Simulation summary

CaFe3O6 in R-3 was studied in r2SCAN+U, where its largest atomic magnetic moment equals 3.99 Bohr magnetons, its volume magnetization μ0M equals 0.11 T and its energy by which FM order is favored over the best competing order equals -79 meV per magnetic atom. GeHfNbTi2 in I4/mmm was studied in r²SCAN, where its largest atomic magnetic moment equals 0.68 Bohr magnetons, its volume magnetization μ0M equals 0.22 T, its modulus of the electron spin polarization P(EF) equals 5 % and its energy by which FM order is favored over the best competing order equals -1 meV per magnetic atom. CoK2O3 in Cm was studied in r2SCAN+rVV10, where its largest atomic magnetic moment equals 2.74 Bohr magnetons, its volume magnetization μ0M equals 0.00 T and its energy by which FM order is favored over the best competing order equals -320.8 meV per magnetic atom. MnPaSi2 in Cmcm was studied in r²SCAN, where its largest atomic magnetic moment equals 2.86 Bohr magnetons, its volume magnetization μ0M equals 0.00 T, its modulus of the electron spin polarization P(EF) equals 0.0 % and its energy by which FM order is favored over the best competing order equals -30 meV per magnetic atom. EuHfP2 in R-3m was studied in r²SCAN, where its largest atomic magnetic moment equals 6.63 Bohr magnetons, its volume magnetization μ0M equals 0.00 T, its modulus of the electron spin polarization P(EF) equals 0.0 % and its energy by which FM order is favored over the best competing order equals -7 meV per magnetic atom. AlCeSi in I4_1md was studied in r²SCAN (remark: the magnetic order is undecided), where its largest atomic magnetic moment equals 0.94 Bohr magnetons, its volume magnetization μ0M equals 0.18 T, its modulus of the electron spin polarization P(EF) equals 34 % and its energy by which FM order is favored over the best competing order equals 0.0 meV per magnetic atom. As measured, it has an ordered moment of 1.2 μB (single crystal, for Ce, 1.4 K, single-crystal neutron diffraction). Within r2SCAN+rVV10, GdH12LaN6 in R-3 (remark: the magnetic order is undecided) is found to have a largest atomic magnetic moment of 6.91 Bohr magnetons, a volume magnetization μ0M of 0.42 T and an energy by which FM order is favored over the best competing order of 0.0 meV per magnetic atom. MnFe3B2 in Fmm2 was studied in r²SCAN, where its largest atomic magnetic moment equals 2.63 Bohr magnetons, its volume magnetization μ0M equals 2.01 T, its modulus of the electron spin polarization P(EF) equals 25 % and its energy by which FM order is favored over the best competing order equals 85 meV per magnetic atom.